Simulation summary

tetragonal RuCoGa2 (P4/mmm, #123)
functional: hybrid DFT (HSE06)
calculated band gap: 0.0 eV

trigonal HgAlSI (P3m1, #156)
functional: DD-RSH-CAM
calculated band gap: 2.0 eV

monoclinic Cd2HfO4 (C2/m, #12)
functional: MVS
calculated band gap: 2.6 eV

tetragonal La3Zn2Si (P4/mmm, #123)
functional: hybrid DFT (HSE06)
calculated band gap: 0.0 eV

1T-TaSe2 (P-3m1, #164), ε_[1-100] = -1%, uniaxial
functional: HSE06+D3(BJ)
calculated band gap: 0.0 eV
experiment: unstrained TaSe2 (P63/mmc): band gap = 0 eV (a metal, no gap)

rhombohedral W4Nb3 (R3m, #160)
functional: DFT (r2SCAN)
calculated band gap: 0.0 eV

tetragonal CuGa3As2Te2 (P-4m2, #115), +0.5% (110) biaxial strain
functional: evGW0@r2SCAN
calculated band gap: 0.7 eV

cubic Ti8CO (Fm-3m, #225)
functional: HSEsol
calculated band gap: 0.0 eV

monoclinic Cd2MgHg2ZnS6 (Cm, #8), (001)-plane biaxial strain: -3%, cell clamped out of plane
functional: hybrid DFT (HSE06)
calculated band gap: 2.0 eV

wurtzite BeO (P63mc)
functional: PBEsol+D3(BJ)
calculated band gap: 7.5 eV
experiment: band gap = 10.2 eV (bromellite)

orthorhombic YRhAuCu (Pmmm, #47)
functional: rev-vdW-DF2
calculated band gap: 0.0 eV

MoN (P63/mmc)
functional: HISS
calculated band gap: 0.0 eV
experiment: MoN (P63mc): band gap = 0 eV (a metal, no gap)

monoclinic Sr2TaNbO7 (Cm, #8), -4.5% (001) biaxial strain
functional: AM05
calculated band gap: 4.3 eV

monoclinic K3RbLi2Bi2 (Pm, #6)
functional: HISS
calculated band gap: 1.0 eV

beta-NbNO
functional: B3PW91
calculated band gap: 3.1 eV
experiment: NbNO (P21/c): band gap = 2.1 eV (film)

tetragonal TaMoRu3Co3 (P4mm, #99)
functional: DFT (r2SCAN)
calculated band gap: 0.0 eV

tetragonal VIr2Zn (P4/mmm, #123), at 2 GPa
functional: hybrid DFT (HSE06)
calculated band gap: 0.0 eV

scrutinyite (PbO2), ε_[100] = -1%, uniaxial
functional: HSE12+SOC
calculated band gap: 0.8 eV
experiment: unstrained PbO2 (β, P42/mnm): optical gap = 1.7 eV

Cs3Bi2Br9 (P-3m1), -1.5% biaxial strain in the (0001) plane
functional: DFT (r2SCAN)
calculated band gap: 2.9 eV
experiment: Cs3Bi2Br9 (P-3m1): band gap = 2.54 eV (undoped)

monoclinic Ge2BiSbS5 (Cm, #8), in the Ge2BiSbSe5 lattice
functional: B1WC
calculated band gap: 1.2 eV

rhombohedral TaNbCo3Ni (R3m, #160)
functional: DFT (r2SCAN)
calculated band gap: 0.0 eV

monoclinic BaCaMg2 (C2/m, #12)
functional: hybrid DFT (HSE06)
calculated band gap: 0.0 eV

monoclinic Li2ThSnSe4 (P2/m, #10), -1% (001) biaxial strain
functional: DFT (r2SCAN)
calculated band gap: 1.0 eV

SnGe4 (R3m), +1.6% uniaxial strain along [0001], other dimensions held
functional: hybrid DFT (HSE06)
calculated band gap: 0.0 eV